{"compound": "CdGaSbS", "space_group": "R3m", "method": "r2SCAN+rVV10", "density [g/cm³]": 5.21, "energy above competing phases [meV/atom]": 14, "cohesive energy [eV/atom]": 3.04}
{"compound": "MgPuO4", "space_group": "Cmmm", "method": "DFT-r2SCAN", "volume [Å³/atom]": 12.3}
{"compound": "perovskite NaMgH3", "method": "DFT-r2SCAN", "formation energy [eV/atom]": -0.30, "measured": "formation enthalpy -145 kJ/mol (from hydrogen's equilibrium pressures)"}
{"compound": "Rb2Sr3I8", "space_group": "C2/m", "method": "diffusion Monte Carlo on cohesion (with LDA's fixed nodes)", "cohesive energy by diffusion Monte Carlo [eV per atom]": 3.24}